Computed values

CoMoRu2 (space group Cmcm) | MACE-MPA-0 (machine-learned potential) | isotropic shear modulus μ (Hill approximation) 134.3 GPa | Hill-averaged Young's modulus 346.3 GPa | ν (Hill average) 0.289 | longitudinal acoustic velocity (polycrystalline average) 6.413 km/s | S-wave velocity of the polycrystalline material 3.493 km/s | Debye characteristic temperature from elastic data 487.6 K
CuPt7 (space group Fm-3m) | PET-OMAD-S (machine-learned potential) | cell volume per atom 14.6 Å^3/atom; vs observed: volume 14.77 Å³/atom (diffraction)
MoO12W3 (space group I4mm), under biaxial strain of -1% in the (110) plane | GGA-PBEsol | elastic strain energy 2.405 meV/atom | average of the two in-plane principal stresses (tension taken as positive) -2.545 GPa
Ba2BrGaO3 (space group P4/nmm), at 9 gigapascals | PET-OMat-S (machine-learned potential) | cell volume per atom 17.3 Å^3/atom
Mg4CdHgSn2Se8 (space group Pm) | DFT-LDA | calculated smallest direct gap 1.309 eV
PdTe2 (space group Pa-3) | PET-MAD-S 1.6 (machine-learned potential) | bulk modulus 66 GPa; vs observed: PdTe2 (trigonal layered CdI2-type, P-3m1): bulk modulus 62.9 GPa (powder, 300 K, high-pressure XRD)
Hf3Se5Te3Ti (space group P3m1) | DFT-LDA | density of states within about 0.4 eV of the Fermi energy 0.305 states/eV per atom
Al2Ga6S3Se5 (space group P3m1), at 1 gigapascals | GW (G0W0 from r2SCAN) | calculated smallest direct gap 2.740 eV
Sc2Ir (space group I4/mcm) | PET-OMAD-S (machine-learned potential) | C44 22.88 GPa | ν (Hill average) 0.351 | longitudinal acoustic velocity (polycrystalline average) 4.326 km/s | S-wave velocity of the polycrystalline material 2.074 km/s | Debye characteristic temperature from elastic data 258.1 K
V9Mo4 (space group R-3m) | PET-OMat-S (machine-learned potential) | lowest Γ-point phonon frequency excluding acoustic modes (imaginary reported as negative) 81.64 1/cm
Pt7Ta6 (space group R-3m) | OFR2 | density of states within about 0.4 eV of the Fermi energy 0.772 states/eV per atom
AgZn2GaO4 (space group Fmm2) | MVS | calculated electronic band gap 0.60 eV
Au3C6KN6Ni (space group P312) | BEEF-vdW | formation enthalpy 0.12 eV/atom
Cl5Rb2Tl (space group I4mm), same cell size and shape as Cs2TlCl5 | HSE | calculated smallest direct gap 3.695 eV | median optical excitation energy 10.25 eV
CSi7 (space group P-4m2), +3% [110] uniaxial strain | MACE-MPA-0 (machine-learned potential) | cell volume per atom 17.7 Å^3/atom
SnS2, sheet, +1% biaxial strain in its plane | r²SCAN | elastic strain energy 2.220 meV/atom | mean in-plane 2D stress (positive = tensile) 0.948 N/m